Formula	Symmetry	Functional	Remark	Result	observed
SrPb2(PF6)F5	P1, No. 1	r2SCAN	-	magnetic moment 0.00 μB/atom	-
MgIn2S4	I-4	PBE	-	volume 26.3 Å³/atom	MgIn2S4 (Fd-3m): volume 21.80 Å³/atom (diffraction)
EuGe	Cmcm, No. 63	PBE	-	formation energy -0.75 eV/atom	-
MoReOsAl	F-43m, No. 216	r2SCAN	-	magnetic moment 0.00 μB/atom	-
MnTlAs	P4/nmm	r2SCAN+rVV10	-	volume 23.6 Å³/atom	-
NaYSe2	R-3m	r2SCAN	-	density 4.38 g/cm³; energy above competing phases -147 meV/atom; cohesive energy 4.56 eV/atom	-
Ba5Mn3As2F10	P4mm	r2SCAN+U	-	volume 19.0 Å³/atom	-
LiAgF5	P4/n, No. 85	r2SCAN	-	density 3.92 g/cm³; energy above competing phases -1 meV/atom; cohesive energy 2.89 eV/atom	-
Cs2YbCdF6	Fm-3m	r2SCAN	-	density 5.88 g/cm³; cohesive energy 4.15 eV/atom; states at Fermi level 0.383 per eV per atom	-
LiSnTeI	P4/nmm, No. 129	r2SCAN+rVV10	-	magnetic moment 0.00 μB/atom	-
LiNdOS	P4/nmm, No. 129	PBE	-	formation energy -2.38 eV/atom	-
AcCuSn	P-6m2, No. 187	r2SCAN	-	shear modulus 34.1 GPa; Young's modulus 87.4 GPa	-
KCdP	P4/nmm	r2SCAN	-	volume 25.8 Å³/atom	-
Ba4Ni3O9	Imm2, No. 44	r2SCAN+U	-	density 6.34 g/cm³; energy above competing phases 28 meV/atom	-
AcAuNb2O7	P4/mmm, No. 123	r2SCAN	-	density 6.46 g/cm³; energy above competing phases 60 meV/atom; cohesive energy 6.33 eV/atom	-
KAg2TaS4	I-42m, No. 121	r2SCAN+rVV10	-	density 4.82 g/cm³; energy above competing phases 28 meV/atom; cohesive energy 4.33 eV/atom	-
CsCo2ClF5	Ima2, No. 46	r2SCAN	-	spin polarisation of a current along its best direction 0.0 %; largest altermagnetic splitting 0.00 eV; mean altermagnetic splitting 0.000 eV	-
Ag3VF6	C2/m	r2SCAN+U	-	volume 14.8 Å³/atom	-
RbSb2	C2/m, No. 12	HSE06	-	computed band gap 0.76 eV	-
Na2SrTa2O7	I4/mmm, No. 139	HSE06	-	computed least direct gap 4.30 eV	-
Mn5Co10Sn2Sb3	C2/m, No. 12	r2SCAN	-	formation energy -0.17 eV/atom	-
Pb(PF6)F	P-1, No. 2	LDA	-	volume 11.6 Å³/atom	-
K2CuGaP2	P42/m	HSE06	-	computed least direct gap 2.25 eV; density 2.94 g/cm³	-
Li2MnCrO4	P-1, No. 2	r2SCAN+U	-	computed band gap 1.64 eV	-
AgCl9	P1	PBE	-	formation energy -0.14 eV/atom	-
Mg2TcH7	I4/mmm, No. 139	r2SCAN	the magnetic order is undecided	magnetic moment 0.07 μB/atom	-
NaMo2O6	Cmcm, No. 63	r2SCAN	-	magnetic moment 0.00 μB/atom	-
Hf3NiSi3	C2/m	r2SCAN	-	density 10.13 g/cm³; energy above competing phases -3 meV/atom; cohesive energy 6.28 eV/atom; states at Fermi level 0.37 per eV per atom	-
delafossite CuRhO2	-	r2SCAN	-	density 7.04 g/cm³; energy above competing phases -33 meV/atom; cohesive energy 4.54 eV/atom	-
Mn2O3(OH)	P21/m, No. 11	r2SCAN+U	-	bulk modulus 142 GPa	-
MnBO3	R-3, No. 148	HSE06	-	volume 9.1 Å³/atom	-
LiUHf2N4	I4/mmm, No. 139	r2SCAN	-	computed band gap 0.00 eV	-